compound & symmetry & system & method & remark & result & measured \\
\hline
Cu1 Th2 & - & (101)-oriented slab, thickness: approx. 9 Å & DFT (LDA) & - & electronic density of states near the Fermi level (within about 0.2 eV) 1.367 states/eV per atom & - \\
InGa3S4 & P3m1 & Sb substituting for S (site 1 of 4), 1 in 16 & PBEsol+D3 & doubtful: the moment doesn't fit the electron count, so bands are partly filled on this k-mesh & total spin magnetic moment of the cell 0.556 μ_B; largest atomic spin magnetic moment 0.139 μ_B & - \\
Ir1 Si1 Ta1 & No. 62 & (010) slab, 7.6 Å thin film & optB88-vdW & - & electronic density of states near the Fermi level (within about 0.2 eV) 0.656 states/eV per atom & - \\
Cd5 S3 Se1 Te1 & No. 160 & (11-20) slab, 4.2 Å thin film & DFT (r2SCAN) & doubtful: it includes the strain energy of another functional's geometry & surface energy per unit area 0.30 J/m^2 & - \\
F3 Lu1 & No. 164 & (10-10) slab, 13.2 Å thin film & DFT (PBEsol) & - & average nearest-neighbor distance ⟨d_NN⟩ 2.137 Å; z_max − z_min of the slab's atomic positions 11.98 Å; minimum nearest-neighbour distance 2.095 Å & - \\
La1 O4 Zn3 & No. 215 & - & DFT (PBEsol) & - & ΔH_f -1.75 eV per atom & - \\
Ag1 Al2 Co1 & No. 123 & (110) slab, 4.1 Å thin film & DFT (LDA) & - & electronic density of states near the Fermi level (within about 0.2 eV) 0.707 states/eV per atom; largest atomic spin magnetic moment 0.627 μ_B & - \\
Mo & Im-3m & (110) surface, 8.8 Å film & revPBE & - & work function Φ 4.48 eV & work function = 4.95 eV ((110) face) \\